DFT results

Q: What does PBEsol+DMFT give for orthorhombic Fe10AlGa5 (Immm)?
A: The largest lasting moment of a d shell in the paramagnet is 1.841 μB and the largest instantaneous moment of a d shell is 2.352 μB.

Task: estimate the r²SCAN result for CaTiBr6 (R-3).
Answer: median energy of the optical transitions 4.601 eV

Task: estimate the HSE06 result for orthorhombic SrPtH4 (Immm) (sheared by +1.12% between the [001] and [100] axes).
Answer: calculated band gap 2.48 eV

Q: What does HSE06+D3(BJ) give for trigonal Ti3STe5 (P3m1) ((0001) biaxial strain, ε = +2%)?
A: The density of states within about 0.2 eV of the Fermi level is 0.213 states/eV per atom.

Task: estimate the r²SCAN result for orthorhombic NiRu3Co2 (Amm2) ((100) biaxial strain, ε = +3%).
Answer: density of states within about 0.2 eV of the Fermi level 1.094 states/eV per atom, spin polarisation near the Fermi level -6.99 %, largest spin moment on one atom 1.895 μB, energy relative to the unstrained cell 29.21 meV/atom and mean in-plane stress, positive in tension 11.69 GPa

Task: estimate the PET-OMat-S (machine-learned potential) result for HfTiIr4Zn2 (I4mm).
Answer: formation energy -0.67 eV per atom

Q: What does HSE06 give for tetragonal ZrVCu2Si4 (P4mm)?
A: The formation energy is -0.43 eV per atom.

Task: estimate the mBEEF result for hexagonal V4NiGaC2 (P-6m2).
Answer: density of states within about 0.2 eV of the Fermi level 0.540 states/eV per atom

Task: estimate the rev-vdW-DF2 result for orthorhombic LaPtSi2 (Cmcm).
Answer: density of states within about 0.2 eV of the Fermi level 0.450 states/eV per atom

Q: What does PBEsol give for orthorhombic HfZr3Ti4Ge4 (Amm2) ((010) biaxial strain, ε = -3.6%)?
A: The density of states within about 0.4 eV of the Fermi level is 0.865 states/eV per atom, the energy relative to the unstrained cell is 49.37 meV/atom and the mean in-plane stress, positive in tension is -13.31 GPa.

Task: estimate the MACE-MPA-0 (machine-learned potential) result for rhombohedral Mg2Hg3S2Te3 (R3m) (remark: without LO-TO splitting).
Answer: highest zone-center phonon frequency 264 cm⁻¹

Task: estimate the PET-MAD-S 1.6 (machine-learned potential) result for orthorhombic Zr3AlP (Cmcm).
Answer: lowest optical phonon at the zone centre (negative if imaginary) 93.49 cm⁻¹

Q: What does mBEEF give for trigonal Mn2Ga2Si (P-3m1) (without spin polarization)?
A: The calculated band gap is 0.00 eV.

Q: What does HSE06 give for monoclinic Ag2GeS3 (Cc)?
A: The calculated band gap is 1.58 eV.
In the lab, Ag2GeS3 (Cmc21) shows an optical gap of 2.04 eV (extrapolated as for an indirect gap, at an unstated temperature, by diffuse reflectance, on a polycrystalline sample).

Q: What does r²SCAN give for hexagonal BaCaAsH (P63mc) (remark: doubtful)?
A: The hole mass (harmonic mean over directions) is 1.673 m_e.

Task: estimate the HSE06 result for trigonal GeSn3S7Te (P3m1).
Answer: density of states within about 0.4 eV of the Fermi level 0.123 states/eV per atom

Q: What does r2SCAN+D3(BJ) give for Nb2MoTe6 (C2/m) (+0.5% biaxial strain in the (100) plane)?
A: The energy relative to the unstrained cell is 0.232 meV/atom and the mean in-plane stress, positive in tension is 0.396 GPa.

Q: What does r2SCAN+rVV10 give for trigonal TiV2SSe5 (P3m1)?
A: The formation energy is -1.03 eV per atom.

Task: estimate the vdW-DF-C09 result for Mn2C (P63/mmc) (on the lattice of Mn2N).
Answer: density of states within about 0.2 eV of the Fermi level 0.483 states/eV per atom

Q: What does MS2 give for wurtzite GaAs (P63mc) (+1.5% biaxial strain in the (11-20) plane)?
A: The hole mass (harmonic mean over directions) is 0.106 m_e.
As measured, unstrained GaAs (F-43m) has a hole mass of 0.5 m_e (298 K).

Task: estimate the r²SCAN result for rhombohedral Rh2CoPtAl4 (R-3m) ((0001) biaxial strain, ε = -2%) (remark: doubtful).
Answer: volume 12.8 Å³ per atom

Task: estimate the PET-MAD-S 1.6+D3(BJ) (machine-learned potential) result for orthorhombic C2Cl4N3P (Cmcm) (pressurized to 4 GPa).
Answer: lowest optical phonon at the zone centre (negative if imaginary) 44.18 cm⁻¹

Q: What does rSCAN give for Ba2Au5Sb2P (P-4m2) (remark: doubtful: it includes the strain energy of another functional's geometry)?
A: The formation energy is -0.52 eV per atom.

Task: estimate the BLYP result for rhombohedral MgPb3S3Se (R3m) ((0001) biaxial strain, ε = +3%).
Answer: energy relative to the unstrained cell 11.85 meV/atom and mean in-plane stress, positive in tension 2.226 GPa